| compound | space group | theory | remark | result | experiment |
|---|---|---|---|---|---|
| C2H6N8O3Pb | P21/c | r²SCAN+rVV10 | - | elastic modulus c11 34.2 GPa; elastic modulus c12 19.0 GPa; elastic modulus c13 28.2 GPa; elastic modulus c22 49.3 GPa; elastic modulus c23 46.5 GPa; elastic modulus c33 69.6 GPa | - |
| SrBe2F6 | C2/c | r²SCAN | - | energy above the convex hull 55 meV/atom; atomization energy per atom 5.36 eV per atom; calculated density 3.55 g/cm³ | - |
| BaIrF₆ | R-3, no. 148 | r²SCAN shifted to the HSE06 gap | - | ordinary refractive index at 589 nm 1.74; c-axis refractive index at 589 nm 1.77 | - |
| Ti₂Rh | Cmcm, no. 63 | r²SCAN | - | Ti–Rh nearest-neighbor distance 2.68 Å | - |
| Ti₂BiSe | P2₁/c, no. 14 | r²SCAN | - | mean Bader basin volume V_Bader of Ti 12.2 Å^3; mean Bader basin volume V_Bader of Bi 32.7 Å^3; mean Bader basin volume V_Bader of Se 25.3 Å^3 | - |
| CaP15 | P-1 | r²SCAN+rVV10 | - | elastic modulus c24 12.9 GPa; elastic modulus c25 -5.3 GPa; elastic modulus c26 45.9 GPa; elastic modulus c34 -2.2 GPa; elastic modulus c35 3.7 GPa; elastic modulus c36 2.8 GPa | - |
| WCo₅Ga₄ | P4/mmm, no. 123 | r²SCAN | - | calculated band gap including spin-orbit coupling 0.00 eV | - |
| Sc₅Ru₃ | P4/mmm, no. 123 | r²SCAN | metallic, and in good metals electrons carry most of the heat | Pugh ratio (K/G) 2.00; P-wave velocity VP 5.24 km s⁻¹; transverse sound velocity 2.87 km s⁻¹; average sound velocity 3.20 km s⁻¹; Debye temperature 358 K; minimum lattice thermal conductivity κ_min 0.86 W/(m·K) | - |
| NbO₂ | Pbca, no. 61 | r²SCAN | - | average volume per atom 10.9 Å³ per atom | NbO2 (I41/a): volume 11.59 Å³/atom (diffraction) |
| YScN₂ | R-3m, no. 166 | r²SCAN | - | shear modulus of elasticity 140 GPa; modulus of elasticity in tension 336 GPa; ν 0.20; calculated density 5.17 g/cm³; bulk modulus under hydrostatic loading 187 GPa; A^U 0.03 | - |
| Ba₃Sc₂Sb₄ | C2/m, no. 12 | HSE06 | - | calculated smallest valence-to-conduction band separation at the same k-point 0.64 eV; calculated band gap including spin-orbit coupling 0.35 eV; calculated spin-orbit-corrected direct band-gap energy 0.61 eV | - |
| Sc₃Mg₂Zr | P4/mmm, no. 123 | r²SCAN | - | heat of formation -0.03 eV per atom | - |
| Fe3Pd2Pt | Cmmm | r²SCAN | - | abs(m_spin) on Fe (SOC) 3.26 μB; abs(m_spin) on Pd (SOC) 0.38 μB; abs(m_spin) on Pt (SOC) 0.42 μB; net spin moment μS from a spin-orbit calculation 10.54 μB per formula unit | - |
| Ti₃WN₄ | Pm-3m, no. 221 | HSE06 | - | calculated band gap including spin-orbit coupling 0.00 eV | - |
| Zr2Ti2GaC3 | P63/mmc | r²SCAN | - | Ti–C nearest-neighbor distance 2.12 Å; Zr–C nearest-neighbor distance 2.29 Å; Ti–Ga nearest-neighbor distance 2.84 Å | - |
| Mg5Au4Zn | P4/mmm | r²SCAN | - | shear modulus of elasticity 34.0 GPa; modulus of elasticity in tension 89.9 GPa; ν 0.32; calculated density 9.27 g/cm³; bulk modulus under hydrostatic loading 84.0 GPa; A^U 2.4 | - |
| Ni₂TaGa | P6₃/mmc, no. 194 | r²SCAN | - | unscreened plasma energy of the conduction electrons 2.93 eV; smallest principal value of unscreened ħω_p 2.21 eV; lowest bulk plasmon energy 16.28 eV; solar absorptivity of the opaque material 49 %; light transmittance τv of a 10 nm layer 16 %; energy width ΔE of the hyperbolic window 0.00 eV | - |
| TiTaMn | Imma | r²SCAN | - | ε″ (interband, 0.5 eV) 45; ε″ (interband, 0.75 eV) 44; ε″ (interband, 1 eV) 44; ε″ (interband, 1.25 eV) 39; ε″ (interband, 1.5 eV) 37; ε″ (interband, 2 eV) 29 | - |
| Li₃Nd₂SmTe₆ | C2/m, no. 12 | r²SCAN+rVV10 | 4f levels left out | energy above the convex hull 3 meV/atom; calculated density 5.68 g/cm³; SOC-corrected formation energy -1.515 eV per atom | - |
| Hf2IrSi2 | Immm | r²SCAN | - | mean Bader effective charge QB of Hf 1.56 e; mean Bader effective charge QB of Ir -2.24 e; mean Bader effective charge QB of Si -0.44 e | - |
| SrMnRuGe₂ | I-4m2, no. 119 | r²SCAN | - | number of electrons in occupied 3d states per Mn atom 5.6; occupied Mn 3d band centre relative to EF -2.86 eV; number of electrons in occupied 4d states per Ru atom 7.5; occupied Ru 4d band centre relative to EF -2.21 eV; number of electrons in occupied 4s states per Ge atom 1.5; occupied Ge 4s band centre relative to EF -8.85 eV | - |
| CeNiP | P6₃/mmc, no. 194 | r²SCAN | - | shear modulus of elasticity 63.6 GPa; modulus of elasticity in tension 159 GPa; ν 0.25; calculated density 7.08 g/cm³; bulk modulus under hydrostatic loading 106 GPa; A^U 0.02 | - |
| Ba₂AlGe₃ | Pmm2, no. 25 | r²SCAN | - | L* 70; redness (a*) -5; CIELAB b* (+ yellow, − blue) 0.00; CIELAB chroma C* 5 | - |
| Na₂AuSn₃ | P6₃/mmc, no. 194 | r²SCAN | - | resistivity × MFP, worst axis 77.5 ×10⁻¹⁶ Ω m² | - |
| TlPuSe2 | R-3m | r²SCAN+rVV10 | - | average electron effective mass 12.00 m0 | - |
| SrNi4Si4 | P42/nmc | r²SCAN | - | mean Bader effective charge QB of Sr 1.34 e; mean Bader effective charge QB of Ni -0.45 e; mean Bader effective charge QB of Si 0.11 e | - |
| SrMnCuAs₂ | I-4m2, no. 119 | r²SCAN | - | Vzz(As) -4.88 ×10²¹ V/m²; As-site field-gradient asymmetry parameter 0.07; absolute value of the nuclear quadrupole coupling constant of arsenic 36.7 MHz; highest NQR transition frequency for As 18.4 MHz | - |
| Tl2Zn(H2P2O7)2·2H2O | P-1 | r²SCAN | - | energy above the convex hull 0.0 meV/atom; atomization energy per atom 4.41 eV per atom; calculated density 3.87 g/cm³; SOC-corrected formation energy -1.708 eV per atom | - |
| ScAgGa₂ | Cmcm, no. 63 | r²SCAN | - | mean Bader effective charge QB of Sc 1.53 e; mean Bader effective charge QB of Ag -0.81 e; mean Bader effective charge QB of Ga -0.36 e | - |
| AgGa₂Se₄ | I-4, no. 82 | r²SCAN+rVV10 | - | resistivity × MFP, worst axis 38.4 ×10⁻¹⁶ Ω m²; charge-current spin polarization Pj -30 % | - |
| LaNiRhGaP | P4/nmm, no. 129 | r²SCAN | - | number of electrons in occupied 5d states per La atom 2.2; occupied La 5d band centre relative to EF -2.94 eV; number of electrons in occupied 4f states per La atom 0.2; occupied La 4f band centre relative to EF -1.99 eV; number of electrons in occupied 3d states per Ni atom 8.9; occupied Ni 3d band centre relative to EF -1.91 eV | - |
| CsTlSe | P4/nmm | r²SCAN+rVV10 | - | average electron effective mass 0.50 m0 | - |